First-principles data

According to PET-OMAD-S (machine-learned potential), WMoO6 in P4mm has a volume per atom of 13.9 Å³ per atom.
According to rev-vdW-DF2, CuBiSeCl2 in Cmcm has a volume per atom of 23.0 Å³ per atom.
At the DFT-PBE level, W4Ag3 in Fmm2 shows a volume per atom of 16.7 Å³ per atom.
At the DFT-PBE level, SnSi7C8 in Pm (-1.5% biaxial strain parallel to (001)) shows a lattice constant a of 5.389 angstrom, a b-axis lattice constant of 3.105 angstrom, a c lattice constant of 10.39 angstrom, a ρ of 3.929 g/cc, a mean nearest-neighbour (NN) spacing of 1.889 angstrom and a shortest Sn nearest-neighbour distance of 2.057 angstrom.
At the PBE+rVV10L level, cubic lead scandium niobate in Fm-3m shows a direction-averaged hole mass mh (harmonic mean) of 0.455 m_0.
At the DFT (LDA) level, β-brass (CuZn) in Pm-3m (remark: doubtful) shows a mean magnitude of the group velocity on the Fermi surface of 13.59 10⁵ m/s.
At the DFT-r2SCAN level, a 2D sheet of WTiTe4 shows a mean density of states in a window of roughly ±0.2 eV centred on EF of 0.722 states/eV per atom.
According to DFT-PBE, Ba2TiPbO6 in Amm2 (+3% biaxial strain in the (001) plane, other dimensions held) has a calculated direct band gap of 0.766 eV.
According to DFT-PBEsol, PdPtMn2 in F-43m (remark: not the ground state) has an E_form of 0.09 eV per atom.
At the MACE-MPA-0 (machine-learned potential) level, NbCu5 in R-3c shows an E_form of 0.15 eV per atom.
At the PET-OMAD-S (machine-learned potential) level, barium triselenide in P-421m (+1.5% biaxial strain parallel to (001)) shows a frequency of the lowest Γ-point optical mode (negative values denote imaginary frequencies) of 53.01 1/cm.
According to PET-MAD-S 1.6 (machine-learned potential), GeSi7 in Pm has a volume per atom of 20.5 Å³ per atom.
At the DFT-PBE level, beta′-AgZn in Pm-3m (-2% biaxial strain in the (001) plane) (remark: doubtful) shows a strain energy of 3.799 meV per atom.
According to PET-OMat-S (machine-learned potential), Zr4Mo5Fe3 in C2/m (+1% uniaxial strain along [010]) has a strain energy of 0.672 meV per atom and a uniaxial stress (+ tensile, − compressive) of 1.334 GPa.
At the PET-MAD-S 1.6 (machine-learned potential) level, Nb4WSi5 in R-3m shows a K0 of 149 GPa.
At the DFT-PBE level, Cd2ZnTe3 in I-4m2 shows a lattice constant a of 4.557 angstrom, a c lattice constant of 19.41 angstrom, a ρ of 5.543 g/cc and a mean nearest-neighbour (NN) spacing of 2.772 angstrom.
According to DFT-PBE, Pr4Co5P5 in Cmcm has a lattice constant a of 3.909 angstrom, a b-axis lattice constant of 30.48 angstrom and a c lattice constant of 8.071 angstrom.
At the DFT-PBEsol level, a 2D sheet of CoBrCl (ε_biax = +1% in plane) (remark: without LO-TO splitting) shows a top zone-centre optical mode of 243 1/cm.
At the DFT-PBEsol level, Ge3SiO8 in C2 (-1% biaxial strain parallel to (001)) shows a direction-averaged hole mass mh (harmonic mean) of 2.664 m_0, a strain energy of 0.577 meV per atom and an average in-plane stress (σxx + σyy)/2 (tensile > 0) of -0.453 GPa.
According to DFT-PBE, Ni in Fm-3m has a lattice constant a of 3.519 angstrom, a ρ of 8.948 g/cc and a mean nearest-neighbour (NN) spacing of 2.488 angstrom. Experimentally, it has a = 3.52 Å and a density of 8.89 g/cm³ (fcc).
At the DFT-PBE level, tantalum pentoxide in Cmmm (+3% axial strain in the [100] direction) shows a direction-averaged hole mass mh (harmonic mean) of 2.323 m_0, a strain energy of 9.471 meV per atom and a uniaxial stress (+ tensile, − compressive) of 7.352 GPa.
At the rigid-ion Morse (force field) level, Ba7CaSn8O24 in Pm-3m shows a K0 of 154 GPa.
At the DFT-r2SCAN level, ZrPd3Si2Ge2 in Pm shows an average distance from the Pd site to its first coordination shell of 2.747 angstrom.
According to DFT (LDA), AgNiAu2 in Pmm2 (external pressure of 16 GPa) has a mean density of states in a window of roughly ±0.2 eV centred on EF of 0.670 states/eV per atom and a mean magnitude of the group velocity on the Fermi surface of 4.147 10⁵ m/s.
At the PET-MAD-S 1.6 (machine-learned potential) level, Zn3CdF8 in Pm-3m (remark: doubtful: the cell is unstable against strain in DFT) shows a second-order elastic constant C11 of 232.4 GPa, a second-order elastic constant C12 of 68.61 GPa and a second-order elastic constant C44 of -40.48 GPa.
According to HSE03, manganese phosphorus trisulfide in C2/m (-4.5% axial strain in the [100] direction) has a calculated band gap Eg of 2.40 eV. Measurements on unstrained MnPS3 (monoclinic, C2/m) find an optical gap of 3.0 eV.
At the HSE06@PBE level, CdHgS2 in Cm (uniaxial [100] strain of +1%, laterally clamped) shows a calculated direct band gap of 1.140 eV.
According to DFT (LDA), zirconium monosulfide in P4/nmm (-0.75% biaxial strain parallel to (001)) has a lattice constant a of 3.533 angstrom, a c lattice constant of 5.397 angstrom, a ρ of 6.078 g/cc, a mean nearest-neighbour (NN) spacing of 2.567 angstrom, a shortest Zr nearest-neighbour distance of 2.567 angstrom and a maximum first-shell Zr–neighbour separation r_max of 2.752 angstrom. Experimentally, unstrained ZrS (P4/nmm) has a = 3.55, c = 6.31 Å (diffraction).
At the r2SCAN+rVV10 level, GeBi2Sb2I2 in R-3m (remark: doubtful: the gap is so narrow that the bands may be inverted) shows an electron effective mass of 0.06 m_0.
At the rev-vdW-DF2 level, MnMoAs2Cl2 in Cm (+2.4% biaxial strain parallel to (001)) shows a volume per atom of 19.5 Å³ per atom.
At the GW (G₀W₀@PBE) level, CaTiO3 in R3m shows a calculated band gap Eg of 4.07 eV. Measurements on CaTiO3 (Pnma) find a band gap of 3.5 eV (powder).
At the DFT-PBEsol level, Mg7PbSe6Te2 in Amm2 (-2.4% axial strain in the [001] direction) shows a volume per atom of 29.1 Å³ per atom.